Compound & Symmetry & Theory & Remark & top zone-centre optical mode [cm-1] & observed \\
\hline
SnBaTl$_2$Te$_4$ & I-42m & r2SCAN+rVV10 & has imaginary modes; without LO-TO splitting & 170 & - \\
CrAlPtO$_6$ & P4$_2$nm & r²SCAN & without LO-TO splitting & 777 & - \\
IrMn$_3$ & P6$_3$/mmc & r²SCAN & without LO-TO splitting & 271 & - \\
Mg(NO$_3$)$_2$·2H$_2$O & P2$_1$/c & r2SCAN+rVV10 & without LO-TO splitting & 3683 & - \\
rock-salt MgS & Fm-3m & r²SCAN & without LO-TO splitting & 236 & highest zone-centre phonon = 240 cm⁻¹ (infrared spectroscopy) \\
SnAlAgSe$_4$ & I-4 & r2SCAN+rVV10 & without LO-TO splitting & 366 & - \\
NiCo(TeO3)2 & C2 & r2SCAN+U & without LO-TO splitting & 732 & - \\
CuVO3 & Im-3 & r²SCAN & has imaginary modes; without LO-TO splitting & 599 & - \\
Sc$_3$Se$_2$S & Immm & r²SCAN & has imaginary modes; without LO-TO splitting & 366 & - \\
IrCuS$_2$ & R-3m & r²SCAN & has imaginary modes; without LO-TO splitting & 448 & - \\
MgBaF$_4$ & Cmc2$_1$ & r²SCAN & without LO-TO splitting & 515 & - \\
Fe$_2$Cs$_3$Cl$_9$ & P-3m1 & r2SCAN+U+rVV10 & has imaginary modes; without LO-TO splitting & 334 & - \\
LuOI & P4/nmm & r2SCAN+rVV10 & without LO-TO splitting & 549 & - \\
MnBiBa$_2$S$_5$ & Cmc2$_1$ & r2SCAN+rVV10 & without LO-TO splitting & 359 & - \\
Ba2CuF6 & Cmce & r²SCAN & without LO-TO splitting & 524 & - \\
Na6ZnSn2 & C2/m & r²SCAN & without LO-TO splitting & 237 & - \\